Simulation summary

| Compound | Space group | Functional | Modulus of elasticity in shear [GPa] | Modulus of elasticity [GPa] | measured |
|---|---|---|---|---|---|
| Cu3Au-type La3In | Pm-3m | PBEsol | 21 | 54 | - |
| CuAu-ordered GaAlAs2 | P-4m2 | r2SCAN+rVV10 | 46 | 115 | - |
| cubic strontium titanate | Pm-3m, no. 221 | r2SCAN+U | 122 | 301 | shear modulus 115 GPa, Young's modulus 285 GPa |
| monoclinic Hf<sub>7</sub>As<sub>4</sub> | C2/m, no. 12 | r²SCAN | 76 | 194 | - |
| In3Mo15S19 | P21/m | r²SCAN | 24 | 63 | - |
| tetragonal Ag<sub>2</sub>MnSnTe<sub>4</sub> | I-42m, no. 121 | r²SCAN | 13 | 35 | - |
| trigonal HgNi<sub>2</sub>Se<sub>3</sub> | P-3m1, no. 164 | r2SCAN+rVV10 | 27 | 72 | - |
| Ga5SnSb3Te | P1 | r2SCAN+rVV10 | 31 | 78 | - |
| trigonal Ba<sub>3</sub>MgSi<sub>2</sub>O<sub>8</sub> | P-3, no. 147 | r²SCAN | 55 | 140 | - |
| trigonal Hf<sub>6</sub>CN<sub>2</sub> | P-31m, no. 162 | PBEsol | 58 | 157 | - |
| tetragonal Nb<sub>2</sub>Si | I4/mcm, no. 140 | r2SCAN+rVV10 | 110 | 279 | - |
| monoclinic Ba<sub>2</sub>AlGe<sub>2</sub> | C2/m, no. 12 | r²SCAN | 8 | 22 | - |
| rhombohedral As<sub>8</sub>Te<sub>3</sub> | R-3m, no. 166 | r2SCAN+D4 | 25 | 62 | - |
| tetragonal VFe<sub>6</sub>Ge | P4/mmm, no. 123 | r²SCAN | 59 | 154 | - |
| trigonal Zr<sub>10</sub>Al<sub>6</sub>O | P-31m, no. 162 | r²SCAN | 50 | 131 | - |
| Zr2CoCuGe2 | P3m1 | r²SCAN | 88 | 220 | - |
| B2 TiCo | - | r2SCAN+rVV10 | 91 | 231 | shear modulus 54 GPa, Young's modulus 143 GPa |
| tetragonal Ag<sub>8</sub>Cu<sub>8</sub>Hg<sub>8</sub>FeGe<sub>7</sub>S<sub>32</sub> | I-4, no. 82 | r²SCAN | 20 | 55 | - |
| monoclinic Ca<sub>2</sub>Ga<sub>2</sub>GeO<sub>7</sub> | P2<sub>1</sub>, no. 4 | r2SCAN+rVV10 | 38 | 101 | - |
| orthorhombic CuPtSbS<sub>2</sub> | Cmc2<sub>1</sub>, no. 36 | r2SCAN+rVV10 | 45 | 118 | - |
| orthorhombic CuC<sub>3</sub>H<sub>2</sub>O<sub>4</sub>·H<sub>2</sub>O | Pmn2<sub>1</sub>, no. 31 | r2SCAN+U+rVV10 | 9 | 22 | - |
| Hf2Ni | C2/m | r²SCAN | 39 | 106 | - |
| trigonal TiNb<sub>3</sub>Sn<sub>2</sub>C<sub>2</sub> | P3m1, no. 156 | r²SCAN | 80 | 204 | - |
| In2SeS2 | I41md | r2SCAN+rVV10 | 12 | 31 | - |
| Sc2RuRh | Fm-3m | r²SCAN | 67 | 176 | - |
| orthorhombic Cu<sub>4</sub>SnGe | Cmcm, no. 63 | r²SCAN | 48 | 128 | - |
| HfZrO4 | P21/c | r²SCAN | 97 | 251 | - |
| paraelectric LiNbO3 | R-3c | r2SCAN+rVV10 | 103 | 255 | LiNbO3 (R3c): Young's modulus 170 GPa; LiNbO3 (trigonal, R3c): shear modulus 66.2 GPa (single crystal, 293 K, Hill average of single-crystal constants, adiabatic, resonance) |
| monoclinic Ag<sub>2</sub>HgSiSeS<sub>3</sub> | Cm, no. 8 | r²SCAN | 16 | 43 | - |
| tetragonal BaMn<sub>4</sub>O<sub>8</sub> | I4/m, no. 87 | r²SCAN | 62 | 167 | - |
| tetragonal ThCu<sub>2</sub>Ga<sub>2</sub> | P4/nmm, no. 129 | r²SCAN | 57 | 147 | - |
| pseudobrookite magnesium dititanate | - | r²SCAN | 79 | 207 | Young's modulus 250 GPa (298 K) |